{"compound": "Sb8Te5S7", "space_group": "Pm", "method": "PBE+D3(BJ)", "electron effective mass [electron masses]": 0.28}
{"compound": "yttrium tantalum carbide (YTaC2)", "space_group": "#166", "system": "Hf atom occupying a Ta lattice site, 1/7 substitution", "method": "DFT (r2SCAN)", "density of states within about 0.4 eV of the Fermi level [states/eV per atom]": 0.185}
{"compound": "(111)-oriented CaF2-type CoSi2 surface", "system": "15.3-Å-thick slab", "method": "DFT-LDA", "remark": "doubtful: it includes the strain energy of another functional's geometry", "surface energy [J/m²]": 1.76}
{"compound": "barium hafnium titanium oxide (Ba3HfTi2O9)", "space_group": "#8", "system": "neutral Ba vacancy (site 1 of 3), 30-atom host supercell, chemical potentials taken from the elemental phases", "method": "SevenNet-0 (machine-learned potential)", "formation energy [eV]": 8.11}
{"compound": "vanadium tantalum molybdenum carbide (V2TaMoC4)", "space_group": "#12", "system": "(010) surface, 6.0-Å-thick slab", "method": "DFT (PBEsol)", "work function [eV]": 4.38}
{"compound": "magnesium cadmium zinc telluride (MgCd2Zn2Te5)", "space_group": "#160", "system": "(11-20) surface, 8.9-Å-thick slab", "method": "hybrid DFT (HSE06)", "calculated band gap [eV]": 2.55}
{"compound": "ZnSiO3", "space_group": "#12", "system": "neutral Zn vacancy, supercell size: 30 atoms", "method": "r2SCAN+rVV10", "remark": "doubtful", "net spin moment of the cell [μB]": 2}
{"compound": "V-Ni compound VNi2", "system": "(010)-oriented film, t ≈ 7 Å, outermost V atoms replaced with Mo", "method": "LDA (VWN)", "density of states within about 0.2 eV of the Fermi level [states/eV per atom]": 1.381}
{"compound": "cesium sodium chloride (Cs2NaCl3)", "space_group": "#164", "system": "neutral Na vacancy, supercell size: 24 atoms", "method": "DFT (PBE)", "net spin moment of the cell [μB]": 0.995, "largest spin moment on one atom [μB]": 0.132}
{"compound": "AlIn2As2Sb", "space_group": "#44", "method": "RPBE", "calculated band gap [eV]": 0.00}
{"compound": "rock-salt ZnO", "space_group": "Fm-3m", "method": "vdW-DF-cx", "volume [Å³ per atom]": 9.9, "lab value": "ZnO (P63mc): volume 11.90 Å³/atom (293 K, diffraction)"}
{"compound": "CdO", "space_group": "F-43m", "system": "(110) surface, 5.5 Å film", "method": "RPBE+D3", "electron affinity [eV]": 4.54}
{"compound": "GaAl2P3", "space_group": "P3m1", "system": "(11-20) surface, 3.9 Å film", "method": "WC", "electron affinity [eV]": 3.84}
{"compound": "Ti-Hg-Sn compound Ti2HgSn", "space_group": "#47", "system": "(110) surface, 4.8-Å-thick slab", "method": "PET-OMat-S (machine-learned potential)", "surface energy [J/m²]": 0.93}
{"compound": "hafnium tantalum boride (HfTaB2)", "space_group": "#123", "system": "(110) surface, 9.3-Å-thick slab", "method": "DFT (r2SCAN)", "mean distance to the nearest neighbour [Å]": 2.301, "distance between the film's outermost nuclei [Å]": 7.379, "shortest distance between two atoms [Å]": 2.190}
{"compound": "Sc2AlN3", "space_group": "P-3m1", "system": "(10-10) surface, 8.1 Å film", "method": "DFT-LDA", "remark": "doubtful: it includes the strain energy of another functional's geometry", "surface energy [J/m²]": 3.47}